DFT results

CoGaGe (space group Pnma), As_Ge, 25% As substitution by r²SCAN => lattice constant a 7.832 Å, lattice constant b 3.991 Å, lattice constant c 5.555 Å, mean distance from the doped site to its 10 nearest neighbours 2.663 Å, change in volume per atom 0.789 %
ZrRhAu (space group I4mm), Mn substituting for Rh, 1 in 9 by r²SCAN => lattice constant a 3.463 Å, lattice constant c 8.855 Å, mean distance from the doped site to its 14 nearest neighbours 3.033 Å, change in volume per atom 0.674 %
Ti4N3 (space group I4/mmm) by r²SCAN => lattice constant a 4.208 Å, lattice constant c 8.498 Å
CsZnAs (space group C2/m) by r²SCAN => lattice constant a 14.54 Å, lattice constant b 4.198 Å, lattice constant c 6.758 Å
Mg3Ni2Ga (space group Fd-3m) by r²SCAN => lattice constant a 11.41 Å [expt.: a = 11.489 Å (293 K, diffraction)]
Mg3Y3AgCuZn (space group P3), In substituting for Zn, 1 in 6 by r²SCAN => lattice constant a 7.561 Å, lattice constant c 4.124 Å, mean distance from the doped site to its 9 nearest neighbours 3.087 Å, change in volume per atom 0.756 %
Sr2Zn4AlSn3 (space group P-4m2), Na_Sr, 1 out of 8 by r²SCAN => lattice constant a 4.470 Å, lattice constant c 11.52 Å, mean distance from the doped site to its 16 nearest neighbours 3.520 Å, change in volume per atom -0.673 %
In4Al2P5Sb (space group P1), S substituting for P (site 5 of 5), 1 in 10 by r²SCAN => lattice constant a 4.172 Å, lattice constant b 7.179 Å, lattice constant c 11.01 Å, mean distance from the doped site to its 4 nearest neighbours 2.609 Å, change in volume per atom 1.104 %
NbMo2Si6 (space group C222), V substituting for Mo, 1 in 8 by r²SCAN => lattice constant a 4.685 Å, lattice constant b 8.052 Å, lattice constant c 6.511 Å, mean distance from the doped site to its 10 nearest neighbours 2.612 Å, change in volume per atom -0.371 %
BaZrGeO5 (space group C2/c), Bi_Ge, 1 out of 4 by HSE => lattice constant a 7.277 Å, lattice constant b 9.662 Å, lattice constant c 7.760 Å, mean distance from the doped site to its 4 nearest neighbours 2.086 Å, change in volume per atom 3.639 %
Y3Zn (space group P4/mmm), Ga_Zn, 1 out of 8 by r²SCAN => lattice constant a 3.574 Å, lattice constant c 8.858 Å, mean distance from the doped site to its 8 nearest neighbours 3.079 Å, change in volume per atom 0.115 %
MgY3Cu8 (space group Cm), Au_Cu (site 3 of 4), 1 out of 24 by r²SCAN => lattice constant a 8.936 Å, lattice constant b 5.171 Å, lattice constant c 8.987 Å, mean distance from the doped site to its 12 nearest neighbours 2.863 Å, change in volume per atom 1.127 %
ZrPtSe2Te2 (space group P3m1), Bi_Se (next to 3 Zr), 1 out of 8 by r2SCAN+D3(BJ) => lattice constant a 3.886 Å, lattice constant c 11.76 Å, mean distance from the doped site to its 3 nearest neighbours 2.968 Å, change in volume per atom -0.373 %
HfS2, Zr substituting for Hf in a sheet, 1 in 16 by r²SCAN => lattice constant a 3.652 Å, height between the outermost atoms 2.870 Å, mean distance from the doped site to its 6 nearest neighbours 2.568 Å, change in area per atom 0.150 %
TaV2Ru (space group F-43m) by r²SCAN => lattice constant a 6.128 Å
Ag6Zn6Sn (space group C2/m) by r²SCAN (remark: doubtful: the cell's symmetry or starting geometry may have kept it from a lower structure) => lattice constant a 10.74 Å, lattice constant b 8.878 Å, lattice constant c 5.142 Å
zircon-type scandium arsenate by r²SCAN => lattice constant a 6.743 Å, lattice constant c 6.144 Å, density 4.371 g/cm³, mean distance to the nearest neighbour 1.769 Å, shortest distance between two atoms 1.693 Å [expt.: a = 6.71, c = 6.113 Å (zircon)]
GaSeS (space group P1), As_Se (3-fold site), 25% As substitution by GGA-PBEsol => lattice constant a 3.650 Å, lattice constant b 6.101 Å, lattice constant c 7.338 Å, mean distance from the doped site to its 3 nearest neighbours 2.431 Å
Sn2AsTe (space group R3m), P_As, 1 out of 7 by r²SCAN => lattice constant a 4.115 Å, lattice constant c 23.60 Å, mean distance from the doped site to its 6 nearest neighbours 2.852 Å, change in volume per atom -0.739 %
AgCN4H4 (space group P-1), Cd_Ag, 1 out of 4 by r2SCAN+D3(BJ) => lattice constant a 5.677 Å, lattice constant b 6.077 Å, lattice constant c 6.293 Å, mean distance from the doped site to its 2 nearest neighbours 2.417 Å, change in volume per atom 2.881 %
Ti3MnRh2 (space group P4/mmm) by r²SCAN => lattice constant a 3.049 Å, lattice constant c 9.105 Å
WMoIrRh (space group Pmmm) by r²SCAN => lattice constant a 3.880 Å, lattice constant b 3.891 Å, lattice constant c 3.891 Å
thortveitite (scandium disilicate), Ru_Sc, 1 out of 8 by HSE => lattice constant a 6.470 Å, lattice constant b 8.485 Å, lattice constant c 4.683 Å, mean distance from the doped site to its 6 nearest neighbours 2.076 Å, change in volume per atom -0.636 %
CdCoC2O6 (space group R-3), Cl_O, 1 out of 24 by r²SCAN => lattice constant a 4.850 Å, lattice constant c 15.72 Å, mean distance from the doped site to its nearest neighbour 1.800 Å, change in volume per atom 3.571 %
silver(III) oxide (space group Fdd2), Hf_Ag, 1 out of 12 by r²SCAN => lattice constant a 10.56 Å, lattice constant b 13.00 Å, lattice constant c 3.675 Å, mean distance from the doped site to its 4 nearest neighbours 2.076 Å, change in volume per atom 0.770 %
Cs2Cd2AsBi (space group P4mm), Al_Cd, 1 out of 8 by r²SCAN => lattice constant a 4.930 Å, lattice constant c 8.781 Å, mean distance from the doped site to its 4 nearest neighbours 2.768 Å, change in volume per atom 0.290 %
ilmenite cadmium metastannate (space group R-3), Sr_Cd, 1 out of 8 by r²SCAN => lattice constant a 5.493 Å, lattice constant c 15.17 Å, mean distance from the doped site to its 6 nearest neighbours 2.457 Å, change in volume per atom 1.621 %
Cd2ZnTe3 (space group Cc), As_Te (site 2 of 3), 1 out of 18 by r²SCAN => lattice constant a 7.789 Å, lattice constant b 13.56 Å, lattice constant c 7.787 Å, mean distance from the doped site to its 4 nearest neighbours 2.545 Å, change in volume per atom -1.390 %
In8As3Sb5 (space group P-1), Te_Sb (site 3 of 3), 20% Te substitution by GGA-PBEsol => lattice constant a 4.114 Å, lattice constant b 9.340 Å, lattice constant c 11.19 Å, mean distance from the doped site to its 6 nearest neighbours 3.049 Å, change in volume per atom 0.641 %
bismuth oxytelluride (space group I4/mmm), Sb_Bi, 25% Sb substitution by HSE => lattice constant a 3.932 Å, lattice constant c 12.90 Å, mean distance from the doped site to its 4 nearest neighbours 2.129 Å, change in volume per atom -0.678 %
HgZn3S4 (space group P-43m), Ag_Hg, 1 out of 4 by r²SCAN => lattice constant a 5.505 Å, mean distance from the doped site to its 4 nearest neighbours 2.479 Å, change in volume per atom -0.850 %
BaLiCuAs2 (space group P4/nmm) by r²SCAN => lattice constant a 4.496 Å, lattice constant c 10.34 Å, density 5.681 g/cm³, mean distance to the nearest neighbour 2.722 Å, mean distance from Li to its 4 nearest neighbours 2.689 Å